Calculated properties

PET-MAD-S 1.6 (machine-learned potential) predicts that tetragonal lithium barium antimonide LiBaSb [P4/nmm] has an elastic constant C44 of 18.65 GPa, a Poisson's ratio (Hill average) of 0.227, a longitudinal speed of sound in a polycrystal of 3.515 km/s, a transverse speed of sound in a polycrystal of 2.090 km/s and an elastic Debye temperature of 219.5 K.

DFT (PBEsol) predicts that hexagonal silver scandium oxide AgScO₂ [P6₃/mmc] has a theoretical band gap of 2.21 eV. In experiments on AgScO2 (R-3m), the optical gap is 3.8 eV (powder, diffuse reflectance).

DFT (r2SCAN) predicts that monoclinic ordered Hf₀.₅Ti₁.₅C [Pm] has a density of states within about 0.2 eV of the Fermi level of 0.631 states/eV per atom, a Drude plasma energy (mean over directions) of 3.378 eV and a resistivity times mean free path, ρλ (mean over directions) of 14.20 10⁻¹⁶ Ω m².

DFT (r2SCAN) predicts that rhombohedral W-Ag compound WAg₅ [R32] has a phonon-limited resistivity at 300 K of 95.1 μΩ cm.

PET-MAD-S 1.6 (machine-learned potential) predicts that trigonal Nb₂Ta₂CN [P3m1] ((0001)-plane biaxial strain: +1%) (remark: without LO-TO splitting) has a highest zone-center phonon of 599 cm⁻¹.

DFT (r2SCAN) predicts that hexagonal Zr-Cu-Sn compound ZrCuSn [P6̄m2] (with the lattice vectors of ZrCuGa) has a mean distance to the nearest neighbour of 2.560 Å and a mean distance from the Sn site to its 3 nearest neighbours of 2.434 Å.

TPSS predicts that orthorhombic Sc₃Sb₂S [Immm] (with the lattice vectors of Sc₃As₂S) has a density of states within about 0.2 eV of the Fermi level of 0.329 states/eV per atom.

DFT (PBEsol) gives tetragonal SnCu₂GeP₄ [I4̄] (remark: without LO-TO splitting) a highest zone-center phonon of 348 cm⁻¹.

MN12-SX gives rock-salt ScN [Fm3̄m] a theoretical smallest direct gap of 2.297 eV. When it is measured, the smallest direct gap is 2.1 eV (rock-salt).

vdW-DF-cx predicts that triclinic InTlSr₂Br₅Cl [P1] has an energy of mixing from Sr2TlInBr6 and Sr2TlInCl6 in the R3 structure of 0.367 meV/atom.

hybrid DFT (HSE06) gives triclinic AlInAu₂S₂Se₂ [P1] a volume of 25.1 Å³ per atom.

DFT (r2SCAN) predicts that zinc-blende GaAs [F-43m] (remark: without LO-TO splitting) has a highest zone-center phonon of 265 cm⁻¹. As measured, it has a highest zone-centre phonon of 267.5 cm⁻¹ (zone-centre TO phonon).

DFT (PBEsol) predicts that rhombohedral yttrium gallium oxide YGaO₃ [R32] has a long-wavelength refractive index (mean over directions) of 2.113 and a birefringence (extraordinary less ordinary index) of -0.080.

optB88-vdW gives monoclinic Ag-Au-Cu compound AgAu₂Cu₂ [C2/m] a density of states within about 0.4 eV of the Fermi level of 0.280 states/eV per atom.

DFT (PBEsol) gives monoclinic CaBa₂SiO [C2/m] a shear modulus (Hill average) of 25.86 GPa, a Young's modulus (Hill average) of 64.90 GPa, a highest zone-centre vibration of the computed cell of 326.4 cm⁻¹, an energy of mixing from Ca3SiO and Ba3SiO in the Imma structure of 61.56 meV/atom, a Poisson's ratio (Hill average) of 0.255 and a longitudinal speed of sound in a polycrystal of 4.192 km/s.

MS2 predicts that rhombohedral ordered Mg₀.₅Hg₀.₅O [R3̄m] has a theoretical band gap of 2.08 eV.

hybrid DFT (HSE06) predicts that orthorhombic Ag₂GeS₂Te [Cmc2₁] (applied [010]–[001] shear of +4.5%) has a mean distance to the nearest neighbour of 2.387 Å, a shortest distance from S to its first shell of neighbours of 2.195 Å and a longest distance from S to its first shell of neighbours of 2.586 Å.

vdW-DF-cx gives cubic cobalt platinum nitride Co₃PtN [Pm3̄m] ((001)-plane biaxial strain: +1%) a magnetic moment of 1.00 μB per atom.

BEEF-vdW gives Mg2LaZnP3 [P63/mmc] a hole mass (harmonic mean over directions) of 0.261 m_e, a shear modulus (Hill average) of 35.45 GPa, a Young's modulus (Hill average) of 89.56 GPa, an elastic constant C11 of 128.3 GPa and an elastic constant C12 of 38.31 GPa.

MACE-MPA-0 (machine-learned potential) gives monoclinic BaH₄O₂BrCl [Cm] a bulk modulus of 17 GPa.

hybrid DFT (HSE06) predicts that orthorhombic cesium copper sulfide CsCuS [Cmcm] (uniaxial strain ε = +1.2% along [010]) has a theoretical smallest direct gap of 2.692 eV.

PET-OMat-S (machine-learned potential) predicts that Cr2InB [P63/mmc] has a bulk modulus of 122 GPa.

DFT (PBEsol) predicts that tetragonal In₂SbN [P4̄m2] has a density of 6.430 g/cm³, a mean distance to the nearest neighbour of 2.371 Å, a mean distance from Sb to its 4 nearest neighbours of 2.879 Å and a mean distance from N to its 4 nearest neighbours of 2.201 Å.

LDA+U gives monoclinic copper indium scandium oxide Cu₂InScO₄ [C2/m] (with the lattice vectors of Cu₂InAlO₄) a theoretical smallest direct gap of 1.904 eV.